{"formula": "FeIrPdMn", "sg": "I-4m2, no. 119", "xc": "PBEsol", "mass per unit volume [g/cc]": 12.91, "mean NN distance [Å]": 2.619, "a-axis length [Å]": 3.851, "unit cell dimension c [Å]": 7.101, "mean Ir-site bond distance (CN = 12) [Å]": 2.654}
{"formula": "ordered Mg0.5Zn0.5O", "sg": "Cm, no. 8", "case": "+1.6% biaxial strain in the (001) plane", "xc": "r2SCAN", "average volume per atom [A^3/atom]": 12.0}
{"formula": "RhPd4Zn5", "sg": "P4/mmm", "xc": "PBEsol", "calculated band gap [eV]": 0.00}
{"formula": "RbYS2", "sg": "R-3m, no. 166", "xc": "LDA", "average volume per atom [A^3/atom]": 25.4, "measured": "volume = 26.95 Å³/atom (302 K, diffraction)"}
{"formula": "Ta2Nb2SiC2", "sg": "R3m, no. 160", "case": "R3m order with 43% unlike pairs", "xc": "mTASK", "N(E) within ~0.4 eV of EF [states/eV per atom]": 0.533}
{"formula": "CaLaBiZrO6", "sg": "R3, no. 146", "xc": "HSE06", "calculated band gap [eV]": 4.65}
{"formula": "CBrN", "sg": "R3m, no. 160", "xc": "LDA", "incompressibility [GPa]": 18}
{"formula": "LaRuIrAsP", "sg": "C222", "xc": "HSE06", "remark": "doubtful: it includes the strain energy of another functional's geometry", "ΔEf [eV per atom]": -1.07}